compound; space group; system; theory; remark; result; measured
NbN; I4_1md, no. 109; -; PET-MAD-S 1.6 (machine-learned potential); -; compression modulus 298 GPa; NbN (hexagonal epsilon-NbN, P63/mmc): bulk modulus 360 GPa (powder, synchrotron XRD in diamond-anvil cell)
half-Heusler TiCoSb; F-43m, no. 216; -; DFT-PBEsol; -; "minimum optical phonon frequency ω_min at the Γ point (imaginary modes negative) 238.6 cm⁻¹; mean clamped-ion dielectric constant 19.83; orientationally averaged refractive index in the long-wavelength limit 4.453; ne − no 0.000"; -
TiSiC2; R3m, no. 160; -; DFT (LDA); -; formation enthalpy -0.07 eV atom⁻¹; -
MnCoPd3Ni3; P-4m2; -2% uniaxial strain along [001]; DFT-PBEsol; -; "lattice constant a 3.694 angstrom; length of lattice vector c 7.252 angstrom; theoretical density 10.22 g cm⁻³; average nearest-neighbor distance 2.529 angstrom; shortest Co–X distance (X in the first shell) 2.495 angstrom; maximum first-shell bond length around cobalt 2.612 angstrom"; -
AlB3N4; Pmm2; -; PBE+D3(BJ); -; mean atomic volume 10.3 Å³/atom; -
grattarolaite (Fe3PO7); -; -; DFT-HSE06; not the ground state; total magnetic moment per atom 1.36 μB per atom; -
GeSe; -; 2D slab, -1.5% biaxial strain in its plane; DFT-PBEsol; -; "E_strain 4.208 meV per atom; mean in-plane 2D stress (positive = tensile) -1.202 N/m"; -
SnWO5; Pmn2_1, no. 31; at 9 GPa; DFT-r2SCAN; -; mean atomic volume 13.4 Å³/atom; -
TeMoO6; Pmm2, no. 25; -; DFT-PBEsol; -; "theoretical density 4.845 g cm⁻³; average nearest-neighbor distance 1.853 angstrom; lattice constant a 3.777 angstrom; b-axis lattice constant 7.544 angstrom; length of lattice vector c 3.843 angstrom; average of the 5 shortest interatomic distances from the Te site 1.900 angstrom"; -
Be3ZnO3Se; Pm, no. 6; -; DFT-PBEsol; doubtful; direction-averaged hole mass mh (harmonic mean) 0.414 m_0; -
Ti2N2O; Cmc2_1, no. 36; -; DFT-r2SCAN; -; calculated band gap 2.48 eV; -
HfSSe; P3m1, no. 156; -; PBE+D3(BJ); -; minimum optical phonon frequency ω_min at the Γ point (imaginary modes negative) 109.4 cm⁻¹; -